According to HSE06 hybrid DFT, AuI5Mg2 [C2/m] has a calculated E_g^dir of 3.48 eV.
According to HSE06 hybrid DFT, AlLuMgO4 [Pnma] has a calculated E_g^dir of 5.91 eV and a calculated E_g (with SOC) of 5.87 eV.
At the HSE06 hybrid DFT level, HfN2Sn [R3m] shows a calculated E_g^dir of 2.32 eV.
At the r2SCAN meta-GGA level, CoGeTe [Pbca] shows a calculated E_g^dir of 0.34 eV. Measurements on it find a band gap of 0.6 eV (orthorhombic, approximate).
At the HSE06 hybrid DFT level, In2TiO5 [Pnma] shows a calculated E_g^dir of 3.77 eV, a calculated E_g (with SOC) of 3.74 eV, a theoretical density of 6.28 g/cm³ and a formation energy ΔE_cp relative to the most competing phases of 9 meV/atom. In the lab, In2TiO5 (Pnma) shows a density of 6.25 g/cm³ (measured density).
According to r2SCAN+rVV10, AgTiP2S6 [C2] has a calculated E_g^dir of 0.76 eV.
At the HSE06 hybrid DFT level, O2SrTl2 [P63/mmc] shows a calculated E_g^dir of 2.32 eV and a calculated E_g (with SOC) of 2.19 eV.
At the HSE06 hybrid DFT level, GeNb2Mo2S8 [Cmce] shows a calculated E_g^dir of 1.46 eV and a calculated E_g (with SOC) of 1.12 eV.
According to HSE06 hybrid DFT, CaCdSe2 [R-3m] has a calculated E_g^dir of 2.72 eV and a calculated E_g (with SOC) of 2.46 eV.
According to HSE06 hybrid DFT, BiInO3 [Pnma] has a calculated E_g^dir of 3.79 eV and a theoretical density of 9.03 g/cm³.
At the HSE06 hybrid DFT level, AgIMgSe [Pca21] shows a calculated E_g^dir of 3.09 eV and a calculated E_g (with SOC) of 2.89 eV.
According to HSE06 hybrid DFT, Al3BC [Pnma] has a calculated E_g^dir of 1.31 eV.
At the HSE06 hybrid DFT level, SrNdSbS4 [Pnma] (remark: 4f levels left out) shows a calculated E_g^dir of 2.10 eV and a calculated E_g (with SOC) of 1.96 eV.
According to HSEsol, orthorhombic LaInO3 [Pnma] has a calculated E_g^dir of 4.43 eV, a calculated E_g (with SOC) of 4.43 eV, a theoretical density of 7.34 g/cm³ and a formation energy ΔE_cp relative to the most competing phases of -30 meV/atom.
According to HSE06 hybrid DFT, AlCd2KO4 [I-42m] has a calculated E_g^dir of 3.04 eV and a calculated E_g (with SOC) of 2.72 eV.
At the HSE06 hybrid DFT level, c-indium(III) oxide shows a calculated E_g^dir of 2.60 eV and a calculated E_g (with SOC) of 2.59 eV. In the lab, it shows a band gap of 2.9 eV (cubic bixbyite) and an optical gap of 3.75 eV (direct, undoped).